{"compound": "WSeTe", "space_group": "P-6m2, #187", "system": "+1% biaxial strain in the (0001) plane", "method": "rev-vdW-DF2", "lattice strain Δd/d0 of the (0001) planes [%]": -0.458}
{"compound": "ScBN2", "space_group": "R3m, #160", "system": "on the lattice of GaBN2", "method": "GW (G0W0 from PBE)", "theoretical energy gap [eV]": 3.56}
{"compound": "SiO2", "space_group": "P1", "system": "-0.5% biaxial strain in the (001) plane", "method": "non-SCC DFTB (tight binding)", "V/N [Å³/atom]": 16.1, "observed": "unstrained SiO2 (P1): volume = 14.74 Å³/atom (diffraction)"}
{"compound": "Sc2Ti2O7", "space_group": "Fd-3m, #227", "system": "on the lattice of Yb2Ti2O7", "method": "GGA-PBEsol", "remark": "without LO-TO splitting", "highest-frequency Γ mode without LO–TO splitting [cm-1]": 769}
{"compound": "PZT 50/50", "space_group": "P4mm, #99", "method": "PET-OMat-S (machine-learned potential)", "bulk modulus [GPa]": 80, "observed": "PbZr0.5Ti0.5O3 (alloy): bulk modulus = 76 GPa (ceramic, sample possibly porous)"}
{"compound": "Fe2PtPdNi8", "space_group": "Pm", "method": "GGA-PBE", "net magnetic moment μ [μB per atom]": 0.95}
{"compound": "CoFe", "space_group": "R-3m", "method": "PBE+rVV10L", "remark": "doubtful: it includes the strain energy of another functional's geometry", "formation energy from the elements [eV/atom]": 0.07}
{"compound": "SnSi2Ge3", "space_group": "I-4m2, #119", "method": "AM05", "remark": "doubtful: the gap is so narrow that the bands may be inverted", "effective mass of electrons [m0]": 0.08}
{"compound": "O3-sodium chromite", "space_group": "R-3m, #166", "system": "at 5 GPa", "method": "GGA-PBE", "net magnetic moment μ [μB per atom]": 0.75}
{"compound": "CdZn3O4", "space_group": "Amm2", "method": "SevenNet-l3i5+D3(BJ) (machine-learned potential)", "frequency of the lowest Γ-point optical mode (negative values denote imaginary frequencies) [cm-1]": 57.23}
{"compound": "MoPdGe", "space_group": "P-62m", "system": "+1.5% biaxial strain in the (10-10) plane", "method": "GGA-PBE", "V/N [Å³/atom]": 15.7}
{"compound": "Li2TaNbO6", "space_group": "R-3, #148", "system": "+3% uniaxial strain along [11-20], other dimensions held", "method": "RPBE", "theoretical minimum vertical band gap [eV]": 2.807}
{"compound": "CsCl-type LaHg", "space_group": "Pm-3m", "method": "r²SCAN", "DOS near EF (about ±0.2 eV) [states/eV per atom]": 1.362, "mean Fermi speed [10⁵ m/s]": 3.237}
{"compound": "NiGeC", "space_group": "F-43m, #216", "system": "on the lattice of NiSiC", "method": "BLYP", "DOS near EF (about ±0.2 eV) [states/eV per atom]": 0.387, "mean Fermi speed [10⁵ m/s]": 5.644, "largest local magnetic moment (spin contribution) [μ_B]": 0.001}
{"compound": "α-nickel(II) sulfide", "space_group": "P63/mmc, #194", "method": "AM05", "DOS near EF (about ±0.2 eV) [states/eV per atom]": 0.620, "mean Fermi speed [10⁵ m/s]": 3.552}
{"compound": "In2Ga3P5", "space_group": "C2, #5", "method": "HSE06@PBE", "theoretical minimum vertical band gap [eV]": 2.093, "observed": "Ga0.6In0.4P (alloy, F-43m): optical gap = 1.85 eV (continuous film 3-3.5 nm thick on GaP(111), ion-implanted and annealed, light absorption edge extrapolation)"}
{"compound": "InGaAl2As3Sb", "space_group": "P21, #4", "system": "at 6 GPa", "method": "PW91", "V/N [Å³/atom]": 24.5}
{"compound": "GeSiO4", "space_group": "Cmmm, #65", "system": "-2% uniaxial strain along [100]", "method": "GW (G0W0 from PBE)", "theoretical minimum vertical band gap [eV]": 5.690}
{"compound": "titanium orthosilicate", "space_group": "P-421m, #113", "method": "r²SCAN+D3(BJ)-ATM", "remark": "without LO-TO splitting", "highest-frequency Γ mode without LO–TO splitting [cm-1]": 887}
{"compound": "defect chalcopyrite HgGa2S4", "space_group": "I-4", "system": "+2% uniaxial strain along [001]", "method": "PBE+D3(BJ)", "effective mass of electrons [m0]": 0.20}
{"compound": "Cs2AuBiI6", "space_group": "P4/mmm, #123", "method": "GGA-PBEsol", "mass density [g/cm³]": 5.545, "mean nearest-neighbour (NN) spacing [angstrom]": 3.165, "cell parameter a [angstrom]": 5.982, "c [angstrom]": 11.99, "mean bond length between the I site and its 2 nearest neighbours [angstrom]": 2.994}
{"compound": "LuMn4Al8", "space_group": "I4/mmm, #139", "system": "at 2 GPa", "method": "optB86b-vdW", "theoretical energy gap [eV]": 0.00}
{"compound": "Hf2Zr3S10", "system": "two-dimensional crystal, +1.2% biaxial strain in its plane", "method": "r²SCAN", "E(ε) − E(0) [meV/atom]": 3.640, "mean normal membrane stress (tension positive) [N/m]": 1.177}
{"compound": "NbTa3O8", "space_group": "C2/m, #12", "method": "SCAN", "remark": "doubtful: it includes the strain energy of another functional's geometry", "formation energy from the elements [eV/atom]": -2.77}
{"compound": "Sn2SSe3", "system": "sheet, on the lattice of W2SSe3", "method": "GGA-PBEsol", "remark": "doubtful: a control may not isolate what it is meant to, or may not be quite as described", "theoretical energy gap [eV]": 0.00}
{"compound": "sodium ferrate(V)", "space_group": "Pmn21, #31", "system": "+1.6% biaxial strain in the (001) plane, other dimensions held", "method": "MACE-MPA-0 (machine-learned potential)", "E(ε) − E(0) [meV/atom]": 1.894, "average in-plane stress (tensile positive) [GPa]": 1.375}
{"compound": "fcc potassium", "method": "r²SCAN+rVV10", "DOS near EF (about ±0.2 eV) [states/eV per atom]": 0.730, "mean Fermi speed [10⁵ m/s]": 8.580, "Drude ħω_p (rms average over x, y and z) [eV]": 4.286, "directionally averaged resistivity–mean free path product [10⁻¹⁶ Ω m²]": 22.58, "observed": "K (Im-3m): plasma energy = 3.94 eV (from optical plasma edge, core polarisation neglected)"}
{"compound": "Ti3Co3Ge2Si", "space_group": "P-6", "method": "DFT-LDA", "DOS near EF (about ±0.2 eV) [states/eV per atom]": 0.771}
{"compound": "BaCaTi2O6", "space_group": "P4/mmm", "system": "-2.4% biaxial strain in the (110) plane", "method": "PET-OMat-S (machine-learned potential)", "V/N [Å³/atom]": 12.0}
{"compound": "LaYGa2O6", "space_group": "P-3m1, #164", "method": "GGA-PBE", "effective mass of electrons [m0]": 0.37}
{"compound": "L11 PtCu", "space_group": "R-3m, #166", "method": "MEAM (force field)", "V/N [Å³/atom]": 13.8}
{"compound": "Li2CrSe2", "space_group": "P-4m2, #115", "method": "MACE-MPA-0 (machine-learned potential)", "bulk modulus [GPa]": 28}